| formula | space group | system | theory | remark | result | expt. |
|---|---|---|---|---|---|---|
| La3BiO3 | C2/m | - | r²SCAN | - | calculated largest energy gap near the Fermi level 0.833 eV; calculated ε(lowest unoccupied) − ε(highest occupied) 0.833 eV | - |
| BaPdNiO4 | Imma, No. 74 | strontium at the barium position (Sr_Ba), site fraction 1/4 | HSEsol | - | calculated largest energy gap near the Fermi level 1.990 eV; calculated ε(lowest unoccupied) − ε(highest occupied) 1.990 eV; total spin moment per cell 8 Bohr magnetons; highest spin moment of any atom 1.719 Bohr magnetons | - |
| ScIn3S6 | R3 | - | B1WC | - | calculated largest energy gap near the Fermi level 2.337 eV; calculated ε(lowest unoccupied) − ε(highest occupied) 2.337 eV | - |
| Ba4Nb2O9 | P63/m, No. 176 | tin at the niobium position (Sn_Nb), site fraction 1/4 | HSE06 | - | calculated largest energy gap near the Fermi level 4.797 eV; calculated ε(lowest unoccupied) − ε(highest occupied) 0.199 eV; total spin moment per cell 1 Bohr magnetons; highest spin moment of any atom 0.220 Bohr magnetons | - |
| chalcopyrite AgInS2 | I-42d, No. 122 | silicon at the silver position (Si_Ag), site fraction 1/10 | HSE06 | - | calculated largest energy gap near the Fermi level 1.172 eV; calculated ε(lowest unoccupied) − ε(highest occupied) 0.000 eV | undoped AgInS2 (chalcopyrite, I-42d): band gap 1.9 eV (direct, at unspecified low temperature, electroreflectance) |
| Cu2In2S3Te | C2, No. 5 | - | HSE06 | - | calculated largest energy gap near the Fermi level 1.090 eV; calculated ε(lowest unoccupied) − ε(highest occupied) 1.090 eV | - |
| V4Co5Sb5 | I-4 | - | PBE0 | - | calculated largest energy gap near the Fermi level 2.018 eV; calculated ε(lowest unoccupied) − ε(highest occupied) 2.018 eV | - |
| wurtzite-stannite Cu2HgSiS4 | - | cobalt at the mercury position (Co_Hg), site fraction 1/4 | BEEF-vdW | - | calculated largest energy gap near the Fermi level 0.419 eV; calculated ε(lowest unoccupied) − ε(highest occupied) 0.419 eV | - |
| SrYF5 | C2/c, No. 15 | hydrogen at the fluorine position (H_F) (2-fold site), site fraction 1/20 | DD-r²SCANH | - | calculated largest energy gap near the Fermi level 9.430 eV; calculated ε(lowest unoccupied) − ε(highest occupied) 9.430 eV | - |
| Mg25Mn2Se27 | R3m, No. 160 | widely separated impurity pair | HSE06 | - | calculated largest energy gap near the Fermi level 3.266 eV; calculated ε(lowest unoccupied) − ε(highest occupied) 3.266 eV; total spin moment per cell 10 Bohr magnetons; highest spin moment of any atom 4.563 Bohr magnetons; pairwise interaction energy ΔE_int (positive = repulsive) 0.000 eV | - |
| 3R delafossite YCuO2 | - | - | LDA | - | calculated largest energy gap near the Fermi level 2.623 eV; calculated ε(lowest unoccupied) − ε(highest occupied) 2.623 eV | YCuO2 (phase not stated): optical gap 3.5 eV |
| Ba5Sb4 | P21/c, No. 14 | bismuth at the antimony position (Bi_Sb) (7-fold site), site fraction 1/16 | HSE06 | - | calculated largest energy gap near the Fermi level 0.773 eV; calculated ε(lowest unoccupied) − ε(highest occupied) 0.773 eV | - |
| Zn2SiO4-V | - | - | DD-RSH-CAM | - | calculated largest energy gap near the Fermi level 6.055 eV; calculated ε(lowest unoccupied) − ε(highest occupied) 6.055 eV | Zn2SiO4 (willemite, R-3): band gap 5.4 eV |
| MgHfTi2O7 | C2, No. 5 | selenium at the oxygen position (Se_O) (site 1 of 4), site fraction 1/21 | WC | - | calculated largest energy gap near the Fermi level 2.528 eV; calculated ε(lowest unoccupied) − ε(highest occupied) 2.528 eV | - |
| WMo3S4Se4 | P-6m2, No. 187 | - | r²SCAN+D3(BJ) | - | calculated largest energy gap near the Fermi level 0.729 eV; calculated ε(lowest unoccupied) − ε(highest occupied) 0.729 eV | - |
| ordered MoS0.5Se1.5 | Pmm2, No. 25 | - | HSE06 | - | calculated largest energy gap near the Fermi level 1.256 eV; calculated ε(lowest unoccupied) − ε(highest occupied) 1.256 eV | - |
| ζ-V2O5 | - | - | HSE06 | - | calculated largest energy gap near the Fermi level 2.849 eV; calculated ε(lowest unoccupied) − ε(highest occupied) 2.849 eV | V2O5 (Pmmn): band gap 2.3 eV |
| In2Ga3N5 | I-4m2 | P substituting for N (site 2 of 3), 1 in 25 | HSE06 | - | calculated largest energy gap near the Fermi level 1.380 eV; calculated ε(lowest unoccupied) − ε(highest occupied) 1.380 eV | In2Ga3N5 (alloy, P63mc): band gap 2.05 eV (film, optical transmission) |
| Rb4AuBr3 | Cmmm | neutral O interstitial, 32-atom cell | HSE06 | - | calculated largest energy gap near the Fermi level 2.928 eV; calculated ε(lowest unoccupied) − ε(highest occupied) 2.928 eV | - |
| delafossite AgAlO2 | R-3m, No. 166 | nickel at the aluminum position (Ni_Al), x_Ni = 25% | DSH | - | calculated largest energy gap near the Fermi level 1.692 eV; calculated ε(lowest unoccupied) − ε(highest occupied) 0.000 eV; total spin moment per cell 1 Bohr magnetons; highest spin moment of any atom 1.599 Bohr magnetons | undoped AgAlO2 (3-layer polytype, R-3m): band gap 3.2 eV (powder, diffuse reflectance) |
| ordered Mg0.375Zn0.625O | R3m, No. 160 | calcium at the magnesium position (Ca_Mg) (site 3 of 3), site fraction 1/9 | r²SCAN+SOC | - | calculated largest energy gap near the Fermi level 1.585 eV; calculated ε(lowest unoccupied) − ε(highest occupied) 1.585 eV | - |
| Hf2Sn2S3Se5 | P3m1, No. 156 | - | HSE06+D3(BJ) | - | calculated largest energy gap near the Fermi level 1.126 eV; calculated ε(lowest unoccupied) − ε(highest occupied) 1.126 eV | - |
| KAlC2O6 | R-3, No. 148 | - | r²SCAN0 | - | calculated largest energy gap near the Fermi level 8.060 eV; calculated ε(lowest unoccupied) − ε(highest occupied) 8.060 eV | - |
| MgNi4O8 | R-3m, No. 166 | phosphorus at the oxygen position (P_O) (3-fold site), site fraction 1/16 | B3PW91 | not the ground state | calculated largest energy gap near the Fermi level 1.072 eV; calculated ε(lowest unoccupied) − ε(highest occupied) 1.072 eV; total spin moment per cell 4.993 Bohr magnetons; highest spin moment of any atom 1.696 Bohr magnetons | - |
| KInW2O8 | P-3m1, No. 164 | neutral native potassium interstitial (K_i), 36-atom simulation cell | CAM-B3LYP | doubtful: the k-mesh, or the interpolation on it, may be too coarse | calculated largest energy gap near the Fermi level 7.179 eV; calculated ε(lowest unoccupied) − ε(highest occupied) 1.690 eV | - |
| Zr3PbO8 | I-42m, No. 121 | - | HSE06 | - | calculated largest energy gap near the Fermi level 3.839 eV; calculated ε(lowest unoccupied) − ε(highest occupied) 3.839 eV | - |
| TiGeSi2O8 | Pm | Al substituting for Ge, 1 in 4 | PBEsol | - | calculated largest energy gap near the Fermi level 1.450 eV; calculated ε(lowest unoccupied) − ε(highest occupied) 0.000 eV | - |
| Y2SSeH2 | P-3m1, No. 164 | neutral vacant yttrium site (Va_Y), 24-atom simulation cell | DD-r²SCANH | doubtful: the moment doesn't fit the electron count, so bands are partly filled on this k-mesh | calculated largest energy gap near the Fermi level 1.064 eV; calculated ε(lowest unoccupied) − ε(highest occupied) 0.000 eV; total spin moment per cell 2.5 Bohr magnetons; highest spin moment of any atom 0.209 Bohr magnetons | - |
| Mg3GaAlN4 | Cc | - | HSE06 | - | calculated largest energy gap near the Fermi level 3.353 eV; calculated ε(lowest unoccupied) − ε(highest occupied) 3.353 eV | - |
| rutile NiF2 | P42/mnm | - | RS-DDH | - | calculated largest energy gap near the Fermi level 6.441 eV; calculated ε(lowest unoccupied) − ε(highest occupied) 6.441 eV; highest spin moment of any atom 1.789 Bohr magnetons | band gap 9.0 eV, ordered moment 2 μB (rutile, for Ni) |
| Na2SrPbCl6 | R3 | neutral Na-on-Sr antisite, 40-atom cell | HSE06 | - | calculated largest energy gap near the Fermi level 4.993 eV; calculated ε(lowest unoccupied) − ε(highest occupied) 0.000 eV; total spin moment per cell 1 Bohr magnetons; highest spin moment of any atom 0.079 Bohr magnetons | - |
| Cu2Al2Se3Te | C2 | - | HSE06 | - | calculated largest energy gap near the Fermi level 2.123 eV; calculated ε(lowest unoccupied) − ε(highest occupied) 2.123 eV | - |